First-principles data

We ran HSE06@PBE on ordered Ge0.5Si0.5O2 (#20) and found that its calculated band gap is 6.14 eV. We ran MS2 on a free-standing 2D crystal of SnTe2 and found that its calculated band gap is 0.00 eV. When MgMn2Se4 (#227) is calculated with r²SCAN+rVV10, the largest atomic spin magnetic moment is 3.791 μB. When K3LaCl6 (#225) is calculated with vdW-DF-cx, the calculated lowest direct band-gap energy E_dir is 4.647 eV. We ran PET-OMAD-S (machine-learned potential) on SiGe11 (#156) and found that its K_0 is 68 GPa. When Sr2CaMoO6 (#225) (under an applied pressure of 6 GPa) is calculated with PBEsol, the unit cell dimension a is 8.107 Å, the density is 5.078 g/cm^3, the average nearest-neighbor distance is 2.113 Å, the d_min(O–first shell) is 1.890 Å, the distance from oxygen to the furthest atom in its first coordination sphere is 1.890 Å and the ΔV/V_0 is -4.200 %. We ran PBEsol on La2Al3Pb (Pmm2) and found that its K_0 is 64 GPa. When a free-standing 2D crystal of WSeTe is calculated with PBE0@PBE (remark: doubtful), the ionisation energy is 5.87 eV. Measurements on FeAl (Pm-3m) find a volume of 12.32 Å³/atom (diffraction). When CsCl-type FeAl is calculated with PBE, the average volume per atom is 11.9 Å3/atom. When SnHf2N4 (#74) is calculated with RPBE (remark: doubtful: it includes the strain energy of another functional's geometry), the formation enthalpy is -0.78 eV atom⁻¹. When a free-standing 2D crystal of LiGaSSe is calculated with PBEsol, the average nearest-neighbor distance is 2.402 Å, the thickness t measured between outermost atomic centres is 4.132 Å, the unit cell dimension a is 3.651 Å and the ⟨d_NN⟩ (Li site, 4-fold coordination) is 2.425 Å. When NbSiC2 (P63mc) is calculated with PBE, the density of states within about 0.2 eV of the Fermi energy is 0.427 states/eV per atom.